## Rb2Cs2Se3S3 [Cm]
DFT (PBE) results
elastic Debye temperature: 127.5 K

## In3BP2As2 [R3m]
DFT (r2SCAN) results
elastic Debye temperature: 288.9 K

## alpha-Fe
rev-vdW-DF2 results
elastic Debye temperature: 500.4 K
experiment: Debye temperature 464 K (single crystal, from elastic constants, from literature single-crystal elastic constants)

## In2AlN3 [I-4m2]
DFT (PBEsol) results
elastic Debye temperature: 467.6 K

## SnCdF4 [R-3m]
DFT (PBE) results
elastic Debye temperature: 259.6 K

## AgBF4 [Cmcm]
DFT (PBEsol) results
elastic Debye temperature: 182.7 K

## Cu2InScO4 [P2/m]
DFT (LDA) results
elastic Debye temperature: 381.1 K

## In2GaSbAs2 [Imm2]
WC results
remark: doubtful
elastic Debye temperature: 239.3 K

## L10 PdZn [P4/mmm]
RPBE results
elastic Debye temperature: 301.2 K

## Ga5P2As2Sb [Imm2], in the unit cell of Al5P2As2Sb
DFT (PBEsol) results
elastic Debye temperature: 340.6 K

## MgHg2ZnTe4 [Pmm2]
DFT (PBEsol) results
elastic Debye temperature: 160.7 K

## GeSi5 [P3m1]
DFT (PBE) results
elastic Debye temperature: 552.3 K

## Ca3GeSe4 [Pmmm]
DFT (PBEsol) results
elastic Debye temperature: 320.5 K

## VNiSi [F-43m]
DFT (PBEsol) results
elastic Debye temperature: 524.4 K

## InScZnO4 [R3m]
DFT (PBEsol) results
elastic Debye temperature: 449.6 K

## GaIn3PSb2As [Pm]
PET-OMat-S (machine-learned potential) results
elastic Debye temperature: 235.3 K